{"compound": "ordered Hg0.5Zn0.5S", "space_group": "R3m, rhombohedral", "method": "r2SCAN", "ρ [g/cm³]": 6.06, "energy relative to competing phases [meV atom⁻¹]": 53, "atomization energy per atom [eV atom⁻¹]": 2.52}
{"compound": "PbSi3", "space_group": "P-4m2, tetragonal", "method": "r2SCAN", "mean atomic volume [Å^3/atom]": 24}
{"compound": "Hg3InMg4", "space_group": "Pmmm, orthorhombic", "method": "r2SCAN", "mean atomic volume [Å^3/atom]": 21}
{"compound": "Ca4Ge2O", "space_group": "P21/m, monoclinic", "system": "(010) slab", "method": "RPBE", "RPBE adsorption energy of N [eV]": -0.18}
{"compound": "KNaSe", "space_group": "P4/nmm", "method": "r²SCAN+rVV10", "mean atomic volume [Å^3/atom]": 28, "lab value": "KNaSe (Pnma): volume 28.00 Å³/atom (diffraction)"}
{"compound": "B7BiF56Sn16", "space_group": "Cm, monoclinic", "system": "nonmagnetic calculation", "method": "r²SCAN+rVV10", "formation energy from the elements [eV atom⁻¹]": -2.7}
{"compound": "AgO2Sr", "space_group": "C2/m, monoclinic", "method": "HSE06", "calculated smallest direct gap [eV]": 2.01, "calculated fundamental gap including spin–orbit effects [eV]": 1.90, "ρ [g/cm³]": 6.10, "energy relative to competing phases [meV atom⁻¹]": 23}
{"compound": "Sc6GaSi2", "space_group": "P-62m", "method": "r2SCAN", "magnetic moment [μB/atom]": 0.6}
{"compound": "Mg2Se4Sn", "space_group": "Pnma, orthorhombic", "method": "r²SCAN+rVV10", "formation energy from the elements [eV atom⁻¹]": -1.0}
{"compound": "Ac2InTe", "space_group": "Cmcm, orthorhombic", "method": "r²SCAN+rVV10", "formation energy from the elements [eV atom⁻¹]": -1.2}
{"compound": "AsBiMg2O6", "space_group": "Cmcm, orthorhombic", "method": "HSE06", "magnetic moment [μB/atom]": 0.0}
{"compound": "Hf3O8Sr2", "space_group": "C2/m, monoclinic", "system": "Na interstitial defect", "method": "r²SCAN, against HSE06's band edges", "E_C − E_D [eV]": 0.57, "energy separation between the deepest defect level and the nearest band edge [eV]": 0.57}
{"compound": "Ba11In6O3", "space_group": "I4/mcm, tetragonal", "method": "r²SCAN+rVV10", "compression modulus [GPa]": 35}
{"compound": "MoN2Zr", "space_group": "P63/mmc, hexagonal", "method": "r2SCAN", "ρ [g/cm³]": 8.13, "atomization energy per atom [eV atom⁻¹]": 6.24, "DOS(E_F) [per eV per atom]": 0.232}
{"compound": "Ba2O7Sb2", "space_group": "Imma, orthorhombic", "method": "r2SCAN", "remark": "without LO-TO splitting", "highest Γ-point phonon frequency [cm-1]": 735}
{"compound": "CaMgS2", "space_group": "R-3m, rhombohedral", "method": "DD-r²SCANH", "calculated bandgap [eV]": 4.5}
{"compound": "monoclinic MoO6Y2", "method": "r2SCAN", "ρ [g/cm³]": 5.35, "energy relative to competing phases [meV atom⁻¹]": -42, "atomization energy per atom [eV atom⁻¹]": 6.64}
{"compound": "Br4Pt4Te3", "space_group": "P-1, triclinic", "method": "HSE06+D3", "mean atomic volume [Å^3/atom]": 26}
{"compound": "BeCr2O4", "space_group": "Pnma", "method": "r²SCAN+U", "largest atom-resolved magnetic moment [Bohr magnetons]": 2.46, "net magnetization [T]": 0.00, "ferromagnetic stabilization energy relative to the lowest competing magnetic order [meV per magnetic atom]": -13, "lab value": "ordered moment 2.8 μB (olivine, for Cr, Cr II site, neutron diffraction)"}
{"compound": "euclase (AlBeHO5Si)", "method": "r2SCAN", "ρ [g/cm³]": 3.09, "energy relative to competing phases [meV atom⁻¹]": -3, "atomization energy per atom [eV atom⁻¹]": 5.97, "lab value": "density 3.1 g/cm³ (euclase, specific gravity)"}
{"compound": "Rb2S4Zn3", "space_group": "Ibam, orthorhombic", "method": "r²SCAN+rVV10", "compression modulus [GPa]": 36}
{"compound": "In2VTe4", "space_group": "P-3m1", "method": "r²SCAN+rVV10", "remark": "the magnetic order is undecided", "largest atom-resolved magnetic moment [Bohr magnetons]": 2.60, "net magnetization [T]": 0.15, "ferromagnetic stabilization energy relative to the lowest competing magnetic order [meV per magnetic atom]": -1}
{"compound": "Sb4TeY5", "space_group": "Immm, orthorhombic", "method": "r2SCAN", "mean atomic volume [Å^3/atom]": 30}
{"compound": "AlCuHg2Te4", "space_group": "I-42m, tetragonal", "method": "r2SCAN", "compression modulus [GPa]": 47}
{"compound": "Co8MnY3", "space_group": "R-3m, rhombohedral", "system": "(01-15) slab", "method": "r2SCAN", "remark": "perhaps lowered by a distortion", "surface energy [J m-2]": 1.7}
{"compound": "Ir5Ru2", "space_group": "R-3m, rhombohedral", "method": "r2SCAN", "formation energy from the elements [eV atom⁻¹]": 0.0}
{"compound": "inverse spinel zinc orthostannate", "space_group": "Imma, orthorhombic", "system": "S interstitial defect", "method": "r²SCAN, against HSE06's band edges", "E_C − E_D [eV]": 0.80, "energy separation between the deepest defect level and the nearest band edge [eV]": 1.27}
{"compound": "Au2Ge2Sr", "space_group": "I4/mmm, tetragonal", "method": "LDA", "mean atomic volume [Å^3/atom]": 20, "lab value": "volume 21.05 Å³/atom (diffraction)"}
{"compound": "CsGdTe3Zn", "space_group": "Cmcm, orthorhombic", "method": "r2SCAN", "shear modulus μ [GPa]": 11.6, "Young modulus [GPa]": 29}
{"compound": "AgAl3Ca3Ge2", "space_group": "P-62m, hexagonal", "method": "r²SCAN+rVV10", "formation energy from the elements [eV atom⁻¹]": -0.5}
{"compound": "Ti4ZnGa3", "space_group": "Fmmm", "system": "(110) surface", "method": "r2SCAN", "surface energy [J m-2]": 1.8}
{"compound": "MgZrZn2", "space_group": "P4/mmm", "method": "r²SCAN+rVV10", "magnetic moment [μB/atom]": 0.0}